Calculations on CuAg2Sn (Fm-3m, #225) (lattice parameters set to LiAg2Sn values) with rVV10 yield an electronic density of states near the Fermi level (within about 0.2 eV) of 0.245 states/eV per atom and an average v_F of 10.83 10⁵ m/s.
With DFT-r2SCAN, we obtain for TaVNbCN2 (Amm2, #38) (under biaxial strain of +1.5% in the (010) plane) a cell volume per atom of 11.1 Å³/atom.
Calculations on LiPt2Sn (Fm-3m, #225) with optB88-vdW yield a cell volume per atom of 16.1 Å³/atom.
Calculations on MgCdSn2O6 (R3) (-2% biaxial strain in the (0001) plane) with DFT-PBEsol yield a unit-cell parameter a of 5.290 Å, a c lattice constant of 14.70 Å, a calculated density of 6.576 g/cm^3, a mean nearest-neighbour (NN) spacing of 2.053 Å, a minimum first-shell distance around Mg of 2.060 Å and a largest Mg–ligand distance in the first coordination shell of 2.179 Å.
Calculations on GaBP2 (P-4m2, #115) with DFT-PBE yield a m_e* of 0.26 m0.
Calculations on Na2OsBr6 (Fm-3m) with DFT-PBEsol yield a lowest zone-center optical phonon frequency (negative if imaginary) of -58.85 cm⁻¹.
With DFT-r2SCAN, we obtain for HfZr2TiO8 (C222, #21) (under biaxial strain of +3% in the (001) plane) (remark: doubtful) a reciprocal of the direction-averaged inverse hole effective mass of 3.071 m0.
In the lab, Fe0.75Pt0.25 (Pm-3m) shows a saturation moment per atom of 2.15 μB. With DFT (LDA), we obtain for Fe3Pt (R-3m, #166) a magnetic moment of 2.05 μB per atom.
With SevenNet-l3i5 (machine-learned potential), we obtain for CsLiTa2O6 (Fm-3m, #225) a bulk modulus B of 185 GPa.
Calculations on Pb3S2Se (P-3m1, #164) with AM05 (remark: doubtful) yield a m_e* of 0.14 m0.
With DFT-PBEsol, we obtain for MgPbAl4O8 (F-43m, #216) a lowest zone-center optical phonon frequency (negative if imaginary) of 144.5 cm⁻¹, a relative permittivity ε_r (electronic contribution, averaged over directions) of 4.053, an orientationally averaged refractive index in the long-wavelength limit of 2.013 and a signed birefringence (n_ε − n_ω) of 0.000.
Measurements on CaTiO3 (Pnma) find a volume of 11.18 Å³/atom (diffraction). With PBE+SOC, we obtain for CaTiO3 (Pm-3m, #221) a cell volume per atom of 11.7 Å³/atom.
As measured, MoTe2 (P63/mmc) has a highest zone-centre phonon of 290 cm⁻¹ (micro-Raman). With r²SCAN+rVV10, we obtain for 2H-MoTe2 (remark: without LO-TO splitting) a highest optical phonon frequency at Γ of 292 cm⁻¹.
With DFT-PBEsol, we obtain for MoAlGe (P3212, #153) (under biaxial strain of +2.4% in the (0001) plane) a cell volume per atom of 15.4 Å³/atom.
With AM05, we obtain for In3Ga2AlN6 (Cm) (remark: doubtful: it includes the strain energy of another functional's geometry) a formation energy of -0.42 eV per atom.
With r²SCAN+D3(BJ), we obtain for Ca2Pb3Si3 (P-4m2, #115) (remark: doubtful: it includes the strain energy of another functional's geometry) a formation energy of -0.03 eV per atom.